Calculated properties

| Formula | Symmetry | Case | Method | Remark | Result | measured |
|---|---|---|---|---|---|---|
| SnPbO2 | #99 | sheet, 1 layer | PBE0@PBE | doubtful | CBM depth below vacuum 2.55 eV | - |
| AlMoB MAB phase | - | neutral molybdenum monovacancy (VMo), 30-atom cell, from the pure elements | r2SCAN+rVV10 | doubtful: it includes the strain energy of another functional's geometry | ΔEf 2.95 eV | - |
| AlRu | #166 | neutral ruthenium monovacancy (VRu), under +1% of biaxial strain in the (111) plane, 32-atom cell, Ru-rich | DFT (PBE) | doubtful: it includes the strain energy of another functional's geometry | ΔEf 1.51 eV | - |
| TaVC2 | #166 | tungsten replacing tantalum (W_Ta), 1 in 7 | DFT-LDA | - | electronic DOS in a window of about ±0.4 eV centered on the Fermi energy 0.424 states/eV per atom | - |
| AuLiGa | F-43m | (110) surface, 14.9 Å film | DFT (PBEsol) | - | average nearest-neighbor distance 2.553 angstrom; extent of the slab's atomic coordinates along the surface normal 13.30 angstrom; shortest interatomic contact 2.483 angstrom | - |
| AgNiMn2 | #123 | (110) surface, 4.1 Å film | DFT (PBE) | - | net magnetic moment μ 2.24 μB per atom | - |
| RhIr3 | #139 | - | DFT (PBEsol) | - | lattice parameter a 3.818 angstrom; length of lattice vector c 7.641 angstrom | - |
| Ti3ZrS2O6 | #12 | - | DFT (PBEsol) | - | average volume per atom 12.7 Å³/atom | - |
| MnP2SnSeS5 | - | sheet | DFT-LDA | - | net magnetic moment μ 0.50 μB per atom | - |
| 2H-WSSe | #186 | sheet, 1 layer | DFT (PBE) | doubtful | CBM depth below vacuum 3.25 eV | - |
| InGa3As4 | Cm | (010) surface, 6.1 Å film | DFT (PBEsol) | - | average nearest-neighbor distance 2.471 angstrom; extent of the slab's atomic coordinates along the surface normal 4.695 angstrom; shortest interatomic contact 2.423 angstrom | - |
| BiSnCuAu | #156 | neutral gold monovacancy (VAu), 36-atom cell, from the pure elements | AM05 | doubtful: it includes the strain energy of another functional's geometry | ΔEf 0.96 eV | - |
| β-tin-type InSb | I-4m2 | (100) surface, 11.6 Å film | DFT (PBEsol) | - | electron work function 4.47 eV | InSb (zinc blende, F-43m): work function 4.77 eV |
| WNbSi4 | #12 | (100) surface, 12.1 Å film | DFT (PBE) | - | electron work function 4.26 eV | - |
| Al4P2SbAs | Pm | - | DFT (PBE) | doubtful: it includes the strain energy of another functional's geometry | energy relative to the composition-weighted average of Al2PAs and Al2PSb in their R3m forms 10.90 meV/atom | - |
| wurtzite MgSe | P63mc | (11-20) surface, 4.2 Å film | PBE+D3(BJ) | - | valence band maximum below the vacuum level 6.37 eV | - |
| ordered Ta1.5Nb0.5O5 | #38 | neutral tantalum monovacancy (VTa) (site 1 of 3), 28-atom cell | HSEsol | doubtful | computed width of the largest electronic gap close to EF 0.539 eV | - |
| FeB-type HfSi | - | - | r2SCAN+D3(BJ)-ATM | - | electronic DOS in a window of about ±0.4 eV centered on the Fermi energy 0.250 states/eV per atom | - |
| AlCuCoTi | #99 | (110) surface, 4.0 Å film | RPBE | - | electron work function 3.80 eV | - |
| ordered In0.5Al0.5P | #8 | (010) surface, 4.0 Å film | DFT (PBEsol) | - | computed band-gap energy 2.06 eV | In0.5Al0.5P (alloy, F-43m): smallest direct gap 2.69 eV (film, 5 K) |
| Mn3CdZn2Te6 | #149 | - | SevenNet-l3i5 (machine-learned potential) | not the ground state; doubtful: the cell and its end members may not have kept one structure | energy relative to the composition-weighted average of CdMnTe2 and ZnMnTe2 in their P312 forms -2.750 meV/atom | - |
| AlInO3 | #161 | (11-20) surface, 5.1 Å film | revPBE+D3(BJ) | doubtful: it includes the strain energy of another functional's geometry | surface energy 1.65 J/m^2 | - |
| tiemannite (HgSe) | - | (110) surface, 6.6 Å film | PBE+D3(BJ) | - | valence band maximum below the vacuum level 5.34 eV | HgSe (F-43m): ionisation energy 5.8 eV (photoelectric threshold) |
| MgZnF4 | - | (100) film, about 13 Å thick ({110} on the underlying tetragonal axes), with Cl for the outermost F | DFT (PBE) | - | valence band maximum below the vacuum level 6.91 eV | - |